Ta6CN2 (space group P312, trigonal) (-1.6% biaxial strain in the (10-10) plane) was studied in r²SCAN, where its DOS near E_F (about ±0.2 eV) equals 0.279 states/eV per atom, its strain energy equals 13.12 meV atom⁻¹ and its mean in-plane normal stress in the tension-positive convention equals -9.749 GPa. Within PBE, Na2S (space group P6_3/mmc, hexagonal) is found to have a mean atomic volume of 20.8 Å3/atom. Experiment gives Na2S (Fm-3m) a volume of 23.39 Å³/atom (diffraction). AuBiAsBr (space group R3m, rhombohedral) was studied in PBE+D3(BJ), where its formation energy equals -0.20 eV atom⁻¹. Within PBE, ordered Hf0.5Ti0.5Si2 (space group Amm2, orthorhombic) (-3.6% biaxial strain in the (010) plane, other dimensions held) is found to have an average nearest-neighbor distance of 2.488 angstrom, a minimum first-shell coordination distance d_min of Hf of 2.614 angstrom and a longest Hf bond length in the first coordination shell of 2.951 angstrom. Within PBEsol, Ti3NbSi8 (space group C222, orthorhombic) is found to have a crystallographic density D_x of 4.566 g/cc, an average nearest-neighbor distance of 2.530 angstrom, an a of 8.217 angstrom, a b lattice parameter of 8.542 angstrom, a unit cell dimension c of 4.780 angstrom and a mean distance d_avg of the 10 nearest atoms from the Nb site of 2.686 angstrom. WGe2 (space group I4/mmm, tetragonal) (at 4.5 GPa) was studied in PBEsol, where its calculated electronic band gap equals 0.00 eV. An atomically thin sheet of MoS2 (-0.8% uniaxial strain in its plane, at right angles to a shortest lattice vector) was studied in HSE06@PBE, where its electron affinity equals 3.64 eV. LaYAl2O6 (space group I-42m) (-3% uniaxial strain along [001]) was studied in PBEsol, where its calculated lowest direct bandgap equals 3.844 eV. Within MACE-MPA-0 (machine-learned potential), RuNiAg2 (space group R3m, rhombohedral) is found to have an elastic modulus C44 of 31.32 GPa, a Hill-averaged Poisson ratio of 0.339, an isotropic aggregate V_P of 4.357 km/s, an aggregate shear-wave velocity V_S of 2.151 km/s and a Debye temperature from elastic constants of 290.6 K. Within LDA, ordered Hf0.5Ti0.5S2 (space group P-3m1, trigonal) is found to have an elastic modulus C44 of 16.89 GPa and a Hill-averaged Poisson ratio of 0.197. Within PBE+U, Tl4CuCrF8 (space group P4/mmm) is found to have an a of 4.090 angstrom and a unit cell dimension c of 15.29 angstrom. Within MACE-MPA-0 (machine-learned potential), MgAgSb (space group F-43m, cubic) (+2.4% biaxial strain in the (001) plane) is found to have a lowest optical-branch frequency at the BZ center (negative for an imaginary mode) of 100.0 cm-1. Within MACE-MPA-0 (machine-learned potential), InGa2Al3P6 (space group Pm, monoclinic) is found to have a mean atomic volume of 21.7 Å3/atom. ordered Al0.5Ga0.5N (space group P3m1, trigonal) (-1.5% uniaxial strain along [1-100], other dimensions held) was studied in PBE, where its average nearest-neighbor distance equals 1.912 angstrom, its minimum first-shell coordination distance d_min of N equals 1.902 angstrom and its longest N bond length in the first coordination shell equals 1.976 angstrom. Within r²SCAN, LiFeP2O7 (space group P2_1, monoclinic) (spins ferromagnetic) is found to have a largest atomic spin magnetic moment of 4.010 Bohr magnetons. In the lab, LiFeP2O7 (P21) shows an ordered moment of 4.6 μB (for Fe, at 1.5 K). ordered Sn0.25Ge0.75Se (space group Cm, monoclinic) was studied in PBEsol, where its minimum first-shell coordination distance d_min of Se equals 2.662 angstrom and its longest Se bond length in the first coordination shell equals 3.041 angstrom.